Computed values

## w-BN (space group P63mc)
DFT (PBEsol) results
remark: without LO-TO splitting
highest zone-center phonon frequency: 1117 cm-1
measured: BN (hexagonal, AA' stacking, P63/mmc): highest zone-centre phonon = 1366 cm⁻¹ (Raman spectroscopy)

## As$_{2}$Cu$_{2}$Sr (space group No. 164), (0001) in-plane biaxial strain of -1.2%
r2SCAN meta-GGA results
volume: 20.4 Å³/atom

## ordered Ba$_{0.8}$Ca$_{0.2}$ZrO$_{3}$ (space group No. 65), under uniaxial strain of +2% in the [001] direction
PET-OMat-S (machine-learned potential) results
energy relative to the unstrained cell: 4.401 meV/atom
uniaxial stress, positive in tension: 4.589 GPa

## C$_{5}$GeSi$_{6}$ (space group No. 157), under uniaxial strain of -1.5% in the [11-20] direction
r2SCAN meta-GGA results
lattice constant a: 5.549 Å
lattice constant c: 5.282 Å
density: 3.584 g/cm³
mean distance to the nearest neighbour: 1.927 Å
shortest distance from Si to its first shell of neighbours: 1.865 Å
longest distance from Si to its first shell of neighbours: 1.967 Å

## O$_{4}$SiTi (space group No. 109)
vdW-DF2 results
hole mass (harmonic mean over directions): 1.609 m_e

## MgTiO3 (space group P4mm), at 5 GPa
GW (G₀W₀@PBE) results
calculated band gap: 4.34 eV
measured: MgTiO3 (geikielite, R-3) at ambient pressure: band gap = 3.7 eV

## ordered Hf$_{0.5}$Ti$_{0.5}$Cl$_{4}$ (space group No. 3), +3% strain along [001], no Poisson relaxation
PBE+D3(BJ) results
mean distance to the nearest neighbour: 2.322 Å
shortest distance from Cl to its first shell of neighbours: 2.183 Å
longest distance from Cl to its first shell of neighbours: 2.646 Å

## Au$_{3}$Ba$_{2}$Bi$_{3}$O$_{8}$ (space group No. 155)
DFT (PBE) results
lattice constant a: 9.220 Å
lattice constant c: 11.34 Å
density: 9.669 g/cm³
mean distance to the nearest neighbour: 2.338 Å

## GeO$_{4}$Zr (space group No. 115)
r2SCAN meta-GGA results
calculated smallest direct gap: 1.561 eV

## Al$_{4}$CuRu (space group No. 123), (001)-plane biaxial strain: +2%, cell clamped out of plane
r2SCAN meta-GGA results
mean distance to the nearest neighbour: 2.555 Å
shortest distance from Al to its first shell of neighbours: 2.550 Å
longest distance from Al to its first shell of neighbours: 3.082 Å

## Dy$_{3}$Fe$_{6}$Sn$_{2}$ (space group No. 229)
DFT (PBE) results
lattice constant a: 9.225 Å

## ordered CuIn$_{0.5}$Al$_{0.5}$O$_{2}$ (space group No. 12), (001) in-plane biaxial strain of -0.5%
DFT (PBEsol) results
calculated band gap: 0.95 eV

## ordered RbO$_{3}$I$_{0.5}$Br$_{0.5}$ (space group No. 8)
LAK results
calculated band gap: 3.24 eV

## RuMo5N6 (space group P-3m1)
PET-OMat-S (machine-learned potential) results
volume: 10.0 Å³/atom

## rutile HfO$_{2}$
DFT (PBEsol) results
volume: 12.3 Å³/atom
measured: HfO2 (P21/c): volume = 11.53 Å³/atom (diffraction)

## GeO$_{2}$ (space group No. 155)
MACE-MPA-0 (machine-learned potential) results
formation energy: -1.76 eV/atom
measured: GeO2 (phase not stated): formation enthalpy = -538 kJ/mol, or -1.86 eV/atom (298 K)